{"compound": "potassium palladium arsenide K3PdAs", "space_group": "Cmcm, No. 63", "method": "HSE06 hybrid DFT", "calculated VBM–CBM gap [eV]": 0.00}
{"compound": "intermetallic Li2NiAl3", "space_group": "P3m1, No. 156", "method": "DFT (PBE)", "calculated VBM–CBM gap [eV]": 0.00}
{"compound": "KB5C", "space_group": "P4mm", "method": "an optimally tuned hybrid", "calculated VBM–CBM gap [eV]": 2.03}
{"compound": "BaLaCrS4", "space_group": "I4mm", "method": "HSE06 hybrid DFT", "calculated VBM–CBM gap [eV]": 2.18}
{"compound": "tellurium dioxide", "space_group": "P212121, No. 19", "method": "DD-r²SCANH with spin-orbit coupling", "calculated VBM–CBM gap [eV]": 4.66, "experimental value": "TeO2 (amorphous): optical gap 3.79 eV (UV optical absorption)"}
{"compound": "tetragonal stannous fluoride", "method": "HSE06 hybrid DFT", "calculated VBM–CBM gap [eV]": 4.22}
{"compound": "sodium niobium tungsten oxide NaNbWO6", "space_group": "R3, No. 146", "method": "HSE06 hybrid DFT", "calculated VBM–CBM gap [eV]": 3.78}
{"compound": "ZnSiSb2", "space_group": "I-42d", "method": "r²SCAN+rVV10", "calculated VBM–CBM gap [eV]": 0.84}
{"compound": "cesium metaarsenite", "space_group": "P21, No. 4", "method": "r²SCAN+rVV10", "calculated VBM–CBM gap [eV]": 3.67}
{"compound": "zirconium titanium nitride ZrTiN2", "space_group": "R-3m, No. 166", "method": "r2SCAN meta-GGA", "calculated VBM–CBM gap [eV]": 0.00}
{"compound": "intermetallic LuIn2", "space_group": "Cmmm, No. 65", "method": "r2SCAN meta-GGA", "calculated VBM–CBM gap [eV]": 0.00}
{"compound": "BaBeGeO4", "space_group": "Cm, No. 8", "method": "HSE06 hybrid DFT", "calculated VBM–CBM gap [eV]": 5.80}
{"compound": "sodium cobalt hydride Na3CoH6", "space_group": "R-3, No. 148", "method": "HSE06 hybrid DFT", "calculated VBM–CBM gap [eV]": 4.44}
{"compound": "sodium copper sulfide NaCuS", "space_group": "P63/mmc, No. 194", "method": "HSE06 hybrid DFT", "calculated VBM–CBM gap [eV]": 1.59}
{"compound": "Ca2Ge3Te5", "space_group": "Cm, No. 8", "method": "HSE06 hybrid DFT", "calculated VBM–CBM gap [eV]": 1.25}
{"compound": "Ba3GaS4Br", "space_group": "I4/mcm", "method": "HSE06 hybrid DFT", "calculated VBM–CBM gap [eV]": 3.79}
{"compound": "intermetallic KBaBi", "space_group": "P63/mmc, No. 194", "method": "HSE06 hybrid DFT", "calculated VBM–CBM gap [eV]": 0.36}
{"compound": "Ba2NH", "space_group": "P63/mmc", "method": "G0W0 with spin-orbit coupling", "calculated VBM–CBM gap [eV]": 2.62}
{"compound": "intermetallic Li2ZnGa", "space_group": "F-43m, No. 216", "method": "r²SCAN+rVV10", "calculated VBM–CBM gap [eV]": 0.00}
{"compound": "lanthanum platinum germanide LaPtGe3", "space_group": "I4mm, No. 107", "method": "r2SCAN meta-GGA", "calculated VBM–CBM gap [eV]": 0.00}
{"compound": "Cu2Ga2Te3S", "space_group": "Cm, No. 8", "method": "HSE06 hybrid DFT", "calculated VBM–CBM gap [eV]": 1.20}
{"compound": "Cd3Sb2S4Br4", "space_group": "C2/m, No. 12", "method": "HSE06 hybrid DFT", "calculated VBM–CBM gap [eV]": 2.20}
{"compound": "B1 zinc oxide", "method": "evGW0", "calculated VBM–CBM gap [eV]": 3.34, "experimental value": "ZnO (P63mc): band gap 3.28 eV (powder, 300 K, photoluminescence)"}
{"compound": "Si2SeS3", "space_group": "P2221", "method": "HSE06 hybrid DFT", "calculated VBM–CBM gap [eV]": 3.53}
{"compound": "Be2GeF6", "space_group": "C2, No. 5", "method": "r²SCAN+rVV10", "calculated VBM–CBM gap [eV]": 5.39}
{"compound": "molybdenum sulfide selenide", "space_group": "P-6m2, No. 187", "method": "r²SCAN+D4", "calculated VBM–CBM gap [eV]": 0.65, "experimental value": "MoSeS (P3m1): optical gap 1.78 eV (film, 1 layer, 0 K, photoluminescence of the neutral exciton)"}
{"compound": "indium monoselenide", "space_group": "C2/m, No. 12", "method": "HSE06 hybrid DFT", "calculated VBM–CBM gap [eV]": 1.83, "experimental value": "InSe (γ): band gap 1.25 eV (direct, bulk)"}
{"compound": "FLiBe", "space_group": "I-42m, No. 121", "method": "HSE06 hybrid DFT", "calculated VBM–CBM gap [eV]": 10.13}
{"compound": "InSbSe", "space_group": "P3m1, No. 156", "method": "HSE06 hybrid DFT", "calculated VBM–CBM gap [eV]": 0.36}
{"compound": "RbNbOI4", "space_group": "C2, No. 5", "method": "HSE06 with spin-orbit coupling", "calculated VBM–CBM gap [eV]": 1.33}
{"compound": "CuNH2", "space_group": "Cmcm, No. 63", "method": "HSE06 hybrid DFT", "calculated VBM–CBM gap [eV]": 2.96}
{"compound": "sodium thallium tantalum selenide Na2TlTaSe4", "space_group": "I-42m, No. 121", "method": "DD-RSH-CAM with spin-orbit coupling", "calculated VBM–CBM gap [eV]": 2.84}